DFT results

Crystal  Space group  System  Functional  Remark  Result  experimental value
chalcopyrite CuInS2  I-42d  -  MS2  -  volume 21.2 Å³/atom  volume 21.04 Å³/atom (diffraction)
layered LiCoO2  R-3m  -  RPBE  the highest of several in any direction  LO phonon at Γ 597 cm⁻¹  -
HoIr  Pm-3m  -  SCAN  -  lattice constant a 3.363 Å  a = 3.383 Å (CsCl type)
CuCd(SeO3)2  P21/c  on the r2SCAN structure  HSE06  -  theoretical band gap 4.06 eV  -
In2Te3  Imm2  -  r²SCAN+rVV10  -  lattice constant a 4.377 Å; lattice constant b 13.180 Å; lattice constant c 6.246 Å  -
orthorhombic LaFeO3  Pnma  -  r²SCAN+rVV10  -  theoretical least direct gap 1.70 eV  -
LiCrGe2O6  P21/c  -  revPBE  -  isotropic shear modulus 54.3 GPa; isotropic Young's modulus 135 GPa; isotropic Poisson's ratio 0.247; elastic constant C11 171 GPa; elastic constant C12 69.8 GPa; elastic constant C13 53.8 GPa  -
orthorhombic GdScO3  -  -  B3LYP  -  theoretical band gap 6.34 eV  -